compound	symmetry	case	experimental value	functional	remark	result
rhombohedral Au$_2$InSn$_4$	R-3m, #166	-	-	PET-OMAD-S (machine-learned potential)	-	bulk modulus 60 GPa
GdIrC2	Pnma	-	-	PBE+U	-	largest on-site spin moment 6.880 μ_B
chalcopyrite silver indium telluride	-	-	formation enthalpy -115 kJ/mol, or -0.298 eV per atom (at 298 K, by electromotive force measurements)	PBEsol	-	ΔE$_f$ -0.22 eV atom⁻¹
La2CuO4	Cmce	-	volume 13.63 Å³/atom (diffraction)	PBEsol	-	volume per atom 13.3 Å3/atom
HfSn2Se3S3	R3	-	-	r2SCAN+D3(BJ)	-	calculated bandgap energy 0.71 eV
trigonal SrAg$_2$SeTe	P3m1, #156	-1.5% equibiaxial strain in (10-10)	-	HSE06	-	c-axis length 7.375 Å; density 6.312 g/cm^3; mean nearest-neighbour (NN) spacing 2.853 Å; minimum distance from Te to its nearest neighbors 2.835 Å; distance from Te to its farthest first-shell neighbor 2.845 Å; strain perpendicular to the (10-10) plane 1.310 %
cubic BaCaRuAlO$_6$	F-43m, #216	-	-	PBEsol	not the ground state	C$_{44}$ 111.8 GPa; largest on-site spin moment 1.366 μ_B; Poisson's ratio from the Hill-averaged bulk and shear moduli 0.258; isotropic aggregate V$_P$ 7.310 km s⁻¹; polycrystalline shear wave velocity 4.172 km s⁻¹; Θ$_D$ (elastic) 612.2 K
YAu2Ga2	P4/nmm	-	-	r2SCAN	-	DOS near E$_F$ (about ±0.2 eV) 0.431 states/eV per atom
monoclinic GaSbSe	Cm, #8	-	-	LDA	-	calculated bandgap energy 0.98 eV
rhombohedral Ge$_3$Pb$_6$C	R3m, #160	-	-	mBEEF	doubtful: it includes the strain energy of another functional's geometry	ΔE$_f$ 0.51 eV atom⁻¹
orthorhombic CuGa$_2$Te$_4$	Aem2, #39	-	-	r2SCAN	-	density 5.760 g/cm^3; mean nearest-neighbour (NN) spacing 2.588 Å; a 8.396 Å; lattice parameter b 8.297 Å; c-axis length 11.81 Å
Ru4IrCoSi2	P-4m2	-	-	PBEsol	-	DOS near E$_F$ (about ±0.2 eV) 1.020 states/eV per atom; spin polarization around the Fermi energy -11.87 %; largest on-site spin moment 0.669 μ_B; E$_{MCA}$ (positive: easy axis, negative: easy plane) -0.001 meV per atom; E$_{MCA}$/V (easy axis positive) -0.007 MJ/m³; orbital magnetic moment μ$_L$ of the most magnetic species 0.063 μ_B
wolframite-type MgWO4	P2/c	+1.5% uniaxial strain along [100]	MgWO4 (P2/c): optical gap 4.17 eV (at an unstated temperature, by ultraviolet–visible spectroscopy, on a sample made by solid-state reaction)	mBJ	-	calculated bandgap energy 4.37 eV
La2Fe2O3S2	I4/mmm	+1.2% uniaxial strain along [110]	-	PBEsol	-	volume per atom 15.6 Å3/atom
Ir2MnZn5	I4/mmm	-	-	vdW-DF-C09	-	DOS near E$_F$ (about ±0.2 eV) 0.478 states/eV per atom; spin polarization around the Fermi energy -37.85 %; largest on-site spin moment 3.312 μ_B
orthorhombic CrNi$_3$As$_2$	Ibam, #72	-	-	PBEsol+DMFT	-	maximum dynamically screened moment of a d shell in the paramagnetic state 1.431 μ_B; largest instantaneous d-electron local moment 2.427 μ_B; quasi-particle mass in units of the bare band mass 2.114
orthorhombic SrFe$_2$O$_4$	Imma, #74	-	-	vdW-DF-cx	-	net magnetic moment μ 0.00 Bohr magnetons per atom
monoclinic PbGe$_3$SSe$_3$	Cm, #8	uniaxial [010] strain of -2.25%	-	MACE-MPA-0 (machine-learned potential)	-	ΔE vs. the undeformed cell 1.483 meV per atom; uniaxial stress (tension positive) -0.837 GPa
rhombohedral TaW$_2$C$_2$	R-3m, #166	-	-	LDA	doubtful: it includes the strain energy of another functional's geometry	ΔE$_f$ -0.30 eV atom⁻¹
monoclinic Zr$_6$AlGa$_2$N$_3$	C2/m, #12	-	-	PBEsol	-	DOS near E$_F$ (about ±0.4 eV) 0.375 states/eV per atom
orthorhombic Pt$_2$Al	Pmma, #51	-	-	r2SCAN	-	DOS near E$_F$ (about ±0.4 eV) 0.235 states/eV per atom
rhombohedral SrLu$_2$HfO$_6$	R-3, #148	same cell size and shape as SrLa$_2$HfO$_6$	-	r2SCAN	-	C$_{13}$ 24.02 GPa; C$_{33}$ 167.3 GPa; C$_{44}$ 43.04 GPa; Poisson's ratio from the Hill-averaged bulk and shear moduli 0.225; isotropic aggregate V$_P$ 4.669 km s⁻¹; polycrystalline shear wave velocity 2.783 km s⁻¹
tetragonal LuCuCoP$_2$	I-4m2, #119	-	-	mBEEF	-	reflectivity R(λ = 589 nm) 45.13 %; refractive index at 589 nm 2.933; optical constant k at λ = 589 nm 2.431; refractive index at 193 nm 2.123; optical constant k at λ = 193 nm 2.079
BaCa2Hg4	Immm	-	-	r2SCAN	-	ΔE$_f$ -0.56 eV atom⁻¹
AuInSn	R3m	-	-	SevenNet-0 (machine-learned potential)	-	ΔE$_f$ -0.12 eV atom⁻¹
orthorhombic CuZnGa$_2$	Cmcm, #63	-	-	HSE06	without LO-TO splitting	highest phonon wavenumber at q = 0 (without LO–TO splitting) 210 cm-1
rhombohedral Ba$_2$SrIn$_3$Si$_3$H$_3$	R3, #146	-	-	HSE06	-	onset of the high-absorption region (α ≥ 10/μm) 1.680 eV; reflectivity R(λ = 589 nm) 38.50 %; refractive index at 589 nm 4.077; optical constant k at λ = 589 nm 0.861; refractive index at 193 nm 0.907; optical constant k at λ = 193 nm 1.990
monoclinic Zr$_2$TiPd$_2$Ni$_2$As$_4$	Pm, #6	-1.5% equibiaxial strain in (001)	-	PBEsol	-	ΔE vs. the undeformed cell 5.983 meV per atom; mean biaxial stress (tension positive) -3.951 GPa
cubic Ca$_8$Co	Fm-3m, #225	uniaxial [110] strain of +1.5%	-	r2SCAN	-	volume per atom 38.7 Å3/atom
orthorhombic RbCN	Pmmn, #59	-	-	HSE06	-	calculated bandgap energy 6.92 eV
rhombohedral Li$_2$HCl	R-3m, #166	+2% equibiaxial strain in (0001)	-	WC	-	lowest zone-center optical phonon frequency (negative if imaginary) 209.9 cm-1
trigonal Ti$_3$W$_3$Al$_2$C$_4$	P3m1, #156	uniaxial [0001] strain of +0.8%	-	r2SCAN	-	a 3.001 Å; c-axis length 18.86 Å; density 9.002 g/cm^3; mean nearest-neighbour (NN) spacing 2.231 Å; minimum distance from W to its nearest neighbors 2.108 Å; distance from W to its farthest first-shell neighbor 2.129 Å